Q: What does DFT-PBE give for hcp Ni (space group No. 194)?
A: The volume per atom is 10.9 Å³/atom.
In experiments on Ni (Fm-3m), the volume is 10.94 Å³/atom (293 K, diffraction).

Task: estimate the DFT-PBE result for CrMnP₂ (space group No. 164).
Answer: volume per atom 12.4 Å³/atom

Q: What does DFT-r2SCAN give for AlAgLi₂ (space group No. 225)?
A: The volume per atom is 15.1 Å³/atom.
As measured, AlAgLi2 (F-43m) has a volume of 16.00 Å³/atom (diffraction).

Task: estimate the DFT-PBE result for A15 AuZr₃ ((110) in-plane biaxial strain of -1%).
Answer: volume per atom 20.8 Å³/atom
Measurements on unstrained AuZr3 (Pm-3n) find a volume of 20.64 Å³/atom (diffraction).

Q: What does DFT-r2SCAN give for hexagonal WSi2 (space group P6422)?
A: The volume per atom is 13.3 Å³/atom.
Measurements on WSi2 (I4/mmm) find a volume of 13.48 Å³/atom (diffraction).

Q: What does PET-OMAD-S (machine-learned potential) give for Zn5S2Se3 (space group I-4m2) (+1% biaxial strain in the (100) plane)?
A: The volume per atom is 21.3 Å³/atom.

Task: estimate the PBE+D3 result for LiCuBr2 (space group P-4m2) (remark: doubtful: it relaxed to a cell whose proportions differ from the given one's by over 8%).
Answer: volume per atom 21.9 Å³/atom

Task: estimate the DFT (LDA) result for B2 AlPt ((001) in-plane biaxial strain of +0.75%).
Answer: volume per atom 14.0 Å³/atom

Q: What does DFT-PBE give for Cs2NaBiBr6 (space group Fm-3m)?
A: The volume per atom is 39.5 Å³/atom.

Q: What does DFT (LDA) give for K₂O (space group No. 225)?
A: The volume per atom is 19.7 Å³/atom.
Measurements on it find a volume of 22.22 Å³/atom (diffraction).

Q: What does DFT-PBEsol give for zinc-blende NiO?
A: The volume per atom is 10.6 Å³/atom.
Experimentally, NiO (Fm-3m) has a volume of 9.11 Å³/atom (diffraction).

Q: What does DFT (LDA) give for Ni₂Ge (space group No. 194) (P = 20 GPa)?
A: The volume per atom is 10.2 Å³/atom.

Q: What does rev-vdW-DF2 give for GaBNP (space group No. 156) (P = 4 GPa)?
A: The volume per atom is 12.4 Å³/atom.

Task: estimate the PET-MAD-S 1.6 (machine-learned potential) result for TiHfBN (space group No. 160) ((0001) in-plane biaxial strain of -1%).
Answer: volume per atom 11.5 Å³/atom

Task: estimate the DFT-PBE result for Cd5Mg3Te8 (space group Cm).
Answer: volume per atom 35.6 Å³/atom

Q: What does GFN1-xTB (tight binding) give for Al₅GaP₆ (space group No. 6)?
A: The volume per atom is 21.6 Å³/atom.

Task: estimate the DFT-PBEsol result for AlGaO₃ (space group No. 8) ((100) in-plane biaxial strain of -2.25%).
Answer: volume per atom 9.8 Å³/atom

Q: What does DFT-PBEsol give for BaSnHf2O6 (space group Pmm2) (-0.8% biaxial strain in the (001) plane)?
A: The volume per atom is 14.0 Å³/atom.

Q: What does GFN1-xTB (tight binding) give for Mo₃TaS₈ (space group No. 187) (ε_[0001] = +4.5%, uniaxial) (remark: doubtful: it relaxed to a cell whose proportions differ from the given one's by over 8%)?
A: The volume per atom is 18.4 Å³/atom.

Q: What does EAM (force field) give for PtFe₇ (space group No. 65)?
A: The volume per atom is 11.5 Å³/atom.

Task: estimate the DFT-PBE result for Pb₃Ga (space group No. 194) ((0001) in-plane biaxial strain of +3%).
Answer: volume per atom 30.3 Å³/atom

Q: What does DFT-PBE give for alpha-NaOH (space group Cmcm)?
A: The volume per atom is 11.2 Å³/atom.
When NaOH (P21/m) is measured, the volume is 10.98 Å³/atom (diffraction).

Task: estimate the PET-OMat-S (machine-learned potential) result for SnPb₃Te₄ (space group No. 65).
Answer: volume per atom 34.9 Å³/atom

Q: What does RPBE give for Ta₃HfC₄ (space group No. 221) ((111) in-plane biaxial strain of +3%)?
A: The volume per atom is 12.2 Å³/atom.

Q: What does PET-OMAD-S (machine-learned potential) give for ordered Ta₀.₅Nb₀.₅N (space group No. 10) (P = 12 GPa)?
A: The volume per atom is 10.1 Å³/atom.

Q: What does DFT-PBE give for Co₁₀TiCa (space group No. 191) ((0001) in-plane biaxial strain of -4.5%) (remark: doubtful)?
A: The volume per atom is 12.3 Å³/atom.

Q: What does DFT-PBE give for Pb₂FeMoLa₂ (space group No. 115)?
A: The volume per atom is 26.6 Å³/atom.

Task: estimate the PET-OMat-S (machine-learned potential) result for NiCoHfSi₆ (space group No. 156) (P = 2.5 GPa).
Answer: volume per atom 14.5 Å³/atom

Q: What does EAM (force field) give for NiFe₇ (space group No. 12) (ε_[100] = -0.8%, uniaxial)?
A: The volume per atom is 11.4 Å³/atom.

Task: estimate the AM05 result for K2NaBiF6 (space group P4/mmm).
Answer: volume per atom 19.3 Å³/atom

Task: estimate the PET-OMat-S (machine-learned potential) result for tetragonal BaTiO3 (space group P4mm) (+1% biaxial strain in the (001) plane).
Answer: volume per atom 13.6 Å³/atom
Experiment gives unstrained BaTiO3 (P4mm) a volume of 12.81 Å³/atom (298 K, diffraction).

Task: estimate the DFT-PBEsol result for Zn₃CdSe₂Te₂ (space group No. 6) (P = 1.5 GPa).
Answer: volume per atom 25.7 Å³/atom